Simulation summary

HfTaNb [P4/nmm]
functional: r2SCAN meta-GGA
volume: 19 Å³/atom

Rh$_{2}$PaY [P2$_{1}$/m, monoclinic]
functional: r2SCAN meta-GGA
volume: 21 Å³/atom

Nb$_{12}$Ga$_{3}$SbO$_{36}$ [Cm, monoclinic]
functional: r2SCANh
volume: 12 Å³/atom

defect stannite zinc gallium selenide
functional: r2SCAN+rVV10
volume: 24 Å³/atom

AlMnY [Imma, orthorhombic]
functional: r2SCAN meta-GGA
volume: 20 Å³/atom

Ni$_{2}$Hf$_{3}$Si$_{3}$ [Cmcm, orthorhombic]
functional: DFT-LDA
volume: 14 Å³/atom
expt.: volume = 15.35 Å³/atom (diffraction)

In$_{2}$Zn$_{3}$F$_{8}$ [C2/m, monoclinic]
functional: r2SCAN+rVV10
volume: 16 Å³/atom

1T-tantalum diselenide [P-3m1, trigonal]
functional: r2SCAN+rVV10
volume: 22 Å³/atom
expt.: TaSe2 (P63/mmc): volume = 21.67 Å³/atom (diffraction)